Computed values

CaClI (C2/m), P = 2 GPa; HSE06+BSE; binding energy of the lowest direct exciton 0.811 eV; refractive index at 589 nm with excitons 2.082
LiO (P-6m2), +3% shear strain between [0001] and [11-20]; HSE06+BSE; binding energy of the lowest direct exciton 2.578 eV
RbBrF2 (R-3m); HSE06+BSE; binding energy of the lowest direct exciton 3.774 eV; energy of the lowest bright exciton 3.233 eV
β-BeO, uniaxial [001] strain of -0.5%; HSE06+BSE; binding energy of the lowest direct exciton 0.738 eV; refractive index at 589 nm with excitons 1.754; vs measured: unstrained BeO (hexagonal, P63mc): refractive index 1.719 (293 K); unstrained BeO (wurtzite, P63mc): exciton binding energy 175 meV, or 0.175 eV
NaC (P-62m); HSE06+BSE; binding energy of the lowest direct exciton 1.417 eV; refractive index at 589 nm with excitons 1.844
wolframite-type MgWO4 (P2/c), -2% equibiaxial strain in (001); HSE06+BSE; binding energy of the lowest direct exciton 1.124 eV; energy of the lowest bright exciton 4.148 eV; refractive index at 589 nm with excitons 2.207; vs measured: unstrained MgWO4 (P2/c): refractive index 2.167 (at 1064 nm, greatest principal value, prisms)
AuC2N3 (Cmcm), +2.4% equibiaxial strain in (001); G0W0+BSE; binding energy of the lowest direct exciton 0.751 eV; refractive index at 589 nm with excitons 2.196
FrBe2BO3F2 (R32), +1% equibiaxial strain in (0001); HSE06+BSE; binding energy of the lowest direct exciton 0.957 eV; refractive index at 589 nm with excitons 1.592
CsRbGe2F6 (Pm), at the lattice parameters of CsKGe2F6; HSE06+BSE; binding energy of the lowest direct exciton 1.667 eV; energy of the lowest bright exciton 3.241 eV; refractive index at 589 nm with excitons 1.774
CaO2 (C2/c); HSE06+BSE; binding energy of the lowest direct exciton 1.984 eV; refractive index at 589 nm with excitons 1.848; vs measured: CaO2 (tetragonal, I4/mmm): refractive index 1.895 (at 589 nm)
TiSiO4 (I-4), +3% equibiaxial strain in (001); G0W0+BSE; binding energy of the lowest direct exciton 2.271 eV; energy of the lowest bright exciton 5.700 eV; refractive index at 589 nm with excitons 1.603
KLiGeF6 (P312); HSE06+BSE; binding energy of the lowest direct exciton 3.302 eV; energy of the lowest bright exciton 6.506 eV; refractive index at 589 nm with excitons 1.440
LaYCN2O2 (P3m1), P = 20 GPa; G0W0+BSE (remark: doubtful); binding energy of the lowest direct exciton 0.724 eV; refractive index at 589 nm with excitons 2.153
FrKF2 (R-3m), -2.4% equibiaxial strain in (0001); HSE06+BSE; binding energy of the lowest direct exciton 0.914 eV; energy of the lowest bright exciton 6.194 eV; refractive index at 589 nm with excitons 1.614
RbSrCO3F (P-6m2), +2% biaxial strain in (10-10), no Poisson relaxation; HSE06+BSE; binding energy of the lowest direct exciton 1.952 eV; refractive index at 589 nm with excitons 1.603
CsZnTlF4 (I4mm), +3% uniaxial strain along [001]; HSE06+BSE; binding energy of the lowest direct exciton 0.992 eV; energy of the lowest bright exciton 4.742 eV; refractive index at 589 nm with excitons 1.821